First-principles data

Crystal, Space group, Case, experiment, Theory, Remark, Result
NiAgAl2, #166, "(11-20) surface plane, 8.4 Å thick film", -, WC, -, surface energy σ 1.5 J/m²
LiHg3, #194, "(0001) surface plane, 7.2 Å thick film", -, GGA-PBEsol, -, work function φ 4.1 eV
1T-PtSe2, P-3m1, -, -, GGA-PBE, -, density of states within about 0.2 eV of the Fermi energy 0.240 states/eV per atom; ⟨vF⟩ 4.750 10⁵ m/s
η-AuSn4, #68, -, AuSn4 (Aea2): volume = 24.84 Å³/atom (diffraction), GGA-PBE, -, cell volume per atom 26 Å3/atom
NiO (nickelous oxide), #225, "(110) surface plane, 7.3 Å thick film", -, GGA-PBEsol, not the ground state; doubtful, surface energy σ 1.0 J/m²
ScAlNb2O8, #21, -, -, GGA-PBEsol, -, cell volume per atom 12 Å3/atom
HfSnS2Se2, P3m1, "neutral Sn-on-S antisite (next to 3 Sn), 24-atom cell, from the pure elements", -, PBE+D3(BJ), -, E_form 1.9 eV
K2BrCl, P4/mmm, "neutral Cl-on-Br antisite, 32-atom cell, from the pure elements", -, GGA-PBE, doubtful: it includes the strain energy of another functional's geometry, E_form -0.4 eV
ordered W0.5Mo0.5, #74, "neutral antisite tungsten on the molybdenum sublattice, in the tungsten-rich limit, using a cell of 36 atoms", -, MACE-MPA-0 (machine-learned potential), -, E_form 0.0 eV
Cu2InAlO4, P-6m2, "N substituting for O (site 4 of 4), 12.5% N", -, HSE06 hybrid DFT, -, calculated widest band gap in the vicinity of the Fermi level 0.395 eV; calculated gap between the highest occupied and lowest unoccupied levels 0.000 eV; total spin moment per cell 1 Bohr magnetons; maximum local spin moment 0.422 Bohr magnetons
Ga2NAs, #156, "(11-20) surface plane, 3.6 Å thick film", -, GGA-PBE, -, calculated lowest direct bandgap 1.998 eV
WCrGe2Si2, #38, -, -, MACE-MPA-0 (machine-learned potential), -, ΔEf -0.1 eV per atom
Al4P2SbAs, Pm, -, -, SCAN, doubtful: it includes the strain energy of another functional's geometry, enthalpy of mixing ΔH_mix from the R3m end members Al2PAs and Al2PSb 13.15 meV atom⁻¹
Al5GaN6, #157, "(10-10) surface plane, 9.4 Å thick film", -, GGA-PBEsol, -, mean nearest-neighbour distance 1.849 angstrom; film thickness (nucleus to nucleus) 7.918 angstrom; minimum distance between any two atoms 1.789 angstrom
B20 manganese silicide, -, -, "ordered moment = 0.4 μB (B20, for Mn, approximate, low-temperature helical phase)", DFT-LDA, -, density of states within about 0.4 eV of the Fermi energy 0.919 states/eV per atom; spin polarization P close to the Fermi level -9.90 %; maximum local spin moment 0.715 Bohr magnetons
ZnSiO3 (zinc metasilicate), #12, "(100) surface plane, 5.9 Å thick film", -, HSE06@PBE, -, ionisation energy 8.6 eV
Li2Zn2AsP, #115, -, -, GGA-PBEsol, doubtful, static εr 17
HfZrO4, P21/c, -, -, GGA-PBE, -, calculated bandgap 3.7 eV
Te3Se, Im-3m, -, -, r2SCAN meta-GGA, doubtful: the cell and its end members may not have kept one structure, mixing energy relative to Te and Se in the Pm-3m structure 9.201 meV atom⁻¹
Al3N2P, #44, -, -, GGA-PBE, -, a-axis length 3.343 angstrom; b 10.14 angstrom; c-axis length 4.716 angstrom; crystal density 2.905 g/cm³; mean nearest-neighbour distance 1.985 angstrom; minimum distance between any two atoms 1.919 angstrom
InGaNAs, -, "(11-20) film, about 7 Å thick (on the ordered crystal's own axes)", -, DFT-LDA, -, CBM depth below vacuum 4.6 eV
VTaC2, #123, "neutral carbon-site vacancy (next to 4 Ta and 2 V), 32-site supercell, all Δμ = 0 relative to the elemental phases", -, GGA-PBE, -, E_form 0.5 eV
PtPdSi2, #31, "(100) surface plane, 7.1 Å thick film", -, GGA-PBEsol, -, work function φ 4.9 eV
PbSnBi2, P3m1, "(11-20) surface, 10.1 Å film", -, GGA-PBE, -, mean nearest-neighbour distance 3.116 angstrom; film thickness (nucleus to nucleus) 7.780 angstrom; minimum distance between any two atoms 3.071 angstrom
ferroelectric LiNbO3, R3c, -, "shear modulus = 66.86 GPa (trigonal, single crystal, 298 K, Hill average of single-crystal constants, adiabatic, ultrasonic pulse), Young's modulus = 170 GPa, C11 = 203 GPa (trigonal, 298 K), C12 = 53 GPa (trigonal, single crystal, 298 K), C13 = 75 GPa (trigonal, single crystal, 293 K, ultrasonic), C33 = 245 GPa (trigonal, single crystal, 298 K)", GGA-PBEsol, -, modulus of rigidity (Hill average) 65.15 GPa; Young's modulus (Voigt–Reuss–Hill average) 164.2 GPa; elastic modulus C11 198.9 GPa; elastic modulus C12 60.66 GPa; elastic modulus C13 69.14 GPa; elastic modulus C33 233.6 GPa
MgAl2O4 spinel, Fd-3m, -, volume = 9.87 Å³/atom (diffraction), RPBE, -, cell volume per atom 10 Å3/atom
ScTiCo4, #216, "tantalum incorporated on the titanium sublattice, on 1 of 4 sublattice sites", -, GGA-PBE, -, "a-axis length 6.770 angstrom; ⟨dNN⟩ (dopant site, 16-fold coordination) 2.836 angstrom; ΔV/V (per-atom volumes) 0.063 %"
Au, Fm-3m, -, -, WC, -, density of states within about 0.2 eV of the Fermi energy 0.298 states/eV per atom; ⟨vF⟩ 13.05 10⁵ m/s
Be3CdS3Se, #160, "(11-20) surface plane, 9.0 Å thick film", -, GGA-PBEsol, -, CBM depth below vacuum 3.7 eV
Sr2PbO4-type dicadmium stannate, -, "copper incorporated on the cadmium sublattice, on 1 of 8 sublattice sites", -, HSE06 hybrid DFT, -, calculated widest band gap in the vicinity of the Fermi level 1.853 eV; calculated gap between the highest occupied and lowest unoccupied levels 1.853 eV; total spin moment per cell 1 Bohr magnetons; maximum local spin moment 0.715 Bohr magnetons
InAlO3, R3c, -, -, RPBE+D3, -, ΔEf -2.1 eV per atom
SnGeBi4Se4Te4, -, "neutral selenium-site vacancy (site 1 of 4) in a sheet, supercell size: 28 atoms", -, GGA-PBEsol, doubtful, CBM depth below vacuum 4.7 eV